rhombohedral AlBNAs (space group R3m) by LAK -> direction-averaged hole mass m_h (harmonic mean) 0.303 mₑ
trigonal Al₂GaN₃ (space group P-3m1) by HSE06 -> theoretical band gap 4.31 eV [experiment: Al2GaN3 (alloy, P63mc): band gap 4.87 eV (film, optical transmittance and reflectance)]
rock-salt TaC (space group Fm-3m) by WC -> electronic DOS in a window of about ±0.2 eV centered on the Fermi energy 0.314 states/eV per atom, Fermi-surface average of v_F 9.577 10⁵ m/s
cubic BAs, (001) biaxial strain, ε = +1.5% by PBE+D3(BJ) -> average electron effective mass 0.30 mₑ
hexagonal NaNbS₂ (space group P6₃/mmc), constrained to the NaNbSe₂ lattice by LDA -> theoretical smallest valence-to-conduction band gap at the same k-point 1.055 eV
Li8ICl7 (space group Fm-3m) by r²SCAN -> ΔE_mix vs. Fm-3m LiCl and Fm-3m LiI 38.51 meV/atom
rock-salt NbC (space group Fm-3m) by PET-MAD-S 1.6 (machine-learned potential) -> v_L (polycrystal) 6.789 km/s, transverse elastic wave velocity in the polycrystal 3.697 km/s, θ_D^el 545.6 K [experiment: Debye temperature 637 K (NaCl type, 298 K, diffraction, X-ray Debye-Waller factors)]
tetragonal TaRuN (space group P4/nmm) by PBEsol -> mean atomic volume 11.8 Å³/atom
α-quartz SiO₂, (0001) biaxial strain, ε = -0.5% by PBEsol (remark: without LO-TO splitting) -> highest Γ-point phonon frequency 1139 cm⁻¹ [experiment: unstrained SiO2 (P3221): highest zone-centre phonon 1157 cm⁻¹ (1.5 K, infrared reflectivity fit)]
tetragonal AlBN₂ (space group P-4m2) by GW (G0W0@PBE) -> theoretical smallest valence-to-conduction band gap at the same k-point 4.587 eV
tetragonal ScAlN₂ (space group P-4m2), (001) biaxial strain, ε = -1.6% by PBEsol -> unit cell dimension a 3.199 Å, c 4.733 Å, mass density 3.427 g/cm3, mean distance to the closest neighbouring atom 1.957 Å, shortest Sc nearest-neighbour distance 2.061 Å, largest Sc–ligand distance in the first coordination shell 2.061 Å
tetragonal NbCo₂Al (space group P4/mmm) by PBEsol -> K_0 210 GPa